Computed values

Calculations on Heusler HfAu2In with r²SCAN yield a V/N of 19.1 Å³ per atom. Measurements on it find a volume of 17.28 Å³/atom (diffraction).